Simulation summary

Calculations on GeP (germanium phosphide) [P-3m1, trigonal] with r2SCANh yield a theoretical Eg (direct) of 1.335 eV. As measured, GeP (C2/m) has a band gap of 0.9 eV.
Calculations on the Pd-Zn-Al compound Pd3Zn2Al [Cmmm, orthorhombic] (keeping the Cu3Zn2Al lattice) with PBEsol yield a theoretical Eg of 0.00 eV.
With LDA, we obtain for CGeSi [P3m1, trigonal] (pressurized to 6 GPa) a theoretical Eg of 0.00 eV.
Calculations on CsAcTeSe [R3m] (-0.5% uniaxial strain along [11-20]) with rMGGAC yield a theoretical Eg (direct) of 2.982 eV.
Calculations on Ta2B (ditantalum boride) [R3m, rhombohedral] with HSE12s yield a DOS within ~0.2 eV of EF of 0.468 states/eV per atom.
Calculations on the Fe-Al compound Fe7Al2 [P-3m1, trigonal] (pressurized to 3 GPa) with PBEsol (remark: without LO-TO splitting) yield a highest-frequency Γ mode without LO–TO splitting of 378 cm^-1.
Calculations on BiInS3 [P21/m] with optB88-vdW yield a theoretical Eg of 1.26 eV. Experiment gives BiInS3 (Pnma) a band gap of 1.3 eV (film, 500 nm, optical absorption).
Calculations on the V-Ru-Pt-Au compound VRuPtAu [Pmmm, orthorhombic] (under biaxial strain of +1.5% in the (100) plane) with r2SCAN (remark: doubtful) yield a DOS within ~0.2 eV of EF of 0.744 states/eV per atom, a mean magnitude of the group velocity on the Fermi surface of 3.236 10⁵ m/s, a spin polarisation near the Fermi level of 74.41 %, a maximum local spin moment of 1.688 μ_B, a ΔE vs. the undeformed cell of 5.385 meV/atom and a ⟨σ∥⟩ (tension positive) of 3.781 GPa.
Calculations on the Pd-Fe compound Pd2Fe7 [P-31m, trigonal] (keeping the Co2Fe7 lattice) with PBEsol (remark: doubtful: the cells may be in different spin or electronic states, so their differences needn't come from the stated change; without LO-TO splitting) yield a highest-frequency Γ mode without LO–TO splitting of 379 cm^-1.
Calculations on BaAg2Br8 [I422] (-1% uniaxial strain along [110]) with PET-MAD-S 1.6 (machine-learned potential) (remark: doubtful: it relaxed to a cell whose proportions differ from the given one's by over 8%) yield an average volume per atom of 33.8 Å³ per atom.
With MACE-MPA-0 (machine-learned potential), we obtain for AgCu2AsS4 [Pmn21] a Hill-averaged shear modulus GH of 19.43 GPa, a Young's modulus E in the Hill approximation of 52.17 GPa, a maximum phonon frequency at Γ (simulation cell) of 311.8 cm^-1, an isotropic Poisson ratio (VRH) of 0.342, a polycrystalline longitudinal elastic wave velocity vl of 4.223 km s⁻¹ and a transverse acoustic velocity vT in polycrystalline form of 2.068 km s⁻¹.
With r2SCAN-L, we obtain for lutetium platinum germanide (LuPtGe3) [I4mm, tetragonal] an average volume per atom of 19.5 Å³ per atom.
Calculations on LiSO3F (lithium fluorosulfonate) [C2/m, monoclinic] (under biaxial strain of +0.75% in the (001) plane) with r2SCAN+D3(BJ) yield an average volume per atom of 12.4 Å³ per atom. As measured, unstrained LiSO3F (C2/m) has a volume of 13.50 Å³/atom (diffraction).
Calculations on the V-Cu-Ga compound V2CuGa [P4/mmm, tetragonal] with revTPSS yield a DOS within ~0.2 eV of EF of 0.867 states/eV per atom and a mean magnitude of the group velocity on the Fermi surface of 3.190 10⁵ m/s.
With PBEsol, we obtain for CaHfLi2Se5Sr [Cm, monoclinic] a harmonic average of the effective mass of holes over crystal directions of 0.416 m_0, a Hill-averaged shear modulus GH of 24.52 GPa, a Young's modulus E in the Hill approximation of 62.74 GPa, a maximum phonon frequency at Γ (simulation cell) of 422.4 cm^-1, a ΔH_mix relative to Sr2Li2HfSe5 (C2/m) and Ca2Li2HfSe5 (C2/m) of 0.248 meV/atom and an isotropic Poisson ratio (VRH) of 0.279.
Calculations on C15 Co2Nb (under biaxial strain of +1% in the (001) plane) with HSE06 yield a min. optical phonon freq. at Γ (imag. as negative) of -96.90 cm^-1.
Calculations on AsB4NP2 [Cm, monoclinic] with r2SCAN yield a harmonic average of the effective mass of holes over crystal directions of 0.263 m_0.
Calculations on the Zr-Mn-Zn compound Zr2MnZn3 [R-3m, rhombohedral] with PBEsol yield a DOS within ~0.4 eV of EF of 0.770 states/eV per atom, a Hill-averaged shear modulus GH of 71.29 GPa, a Young's modulus E in the Hill approximation of 177.9 GPa, a c11 of 200.2 GPa, a c12 of 75.70 GPa and a c13 of 72.06 GPa.
With HSE06, we obtain for OS8W3 [Cmmm, orthorhombic] (pressurized to 8 GPa) an average volume per atom of 24.0 Å³ per atom.
With LDA, we obtain for Ti2Rh2CoNi3 [Fmmm] a DOS within ~0.4 eV of EF of 0.994 states/eV per atom, a spin polarisation near the Fermi level of -14.02 % and a maximum local spin moment of 0.560 μ_B.
With r2SCANh, we obtain for ordered Mg0.8Zn0.2O [R-3m, rhombohedral] (under biaxial strain of -0.8% in the (0001) plane) a theoretical Eg (direct) of 5.229 eV.
With LDA, we obtain for SnSiO4 [Cmmm] an E_f of -2.43 eV per atom.
With HSE06, we obtain for Ta [Im-3m] (+2% uniaxial strain along [001]) a DOS within ~0.2 eV of EF of 1.068 states/eV per atom and a mean magnitude of the group velocity on the Fermi surface of 7.057 10⁵ m/s.
With rVV10, we obtain for Sr2MgI6 [C2/m] a harmonic average of the effective mass of holes over crystal directions of 0.659 m_0, a Hill-averaged shear modulus GH of 6.09 GPa, a Young's modulus E in the Hill approximation of 16.05 GPa and an isotropic Poisson ratio (VRH) of 0.319.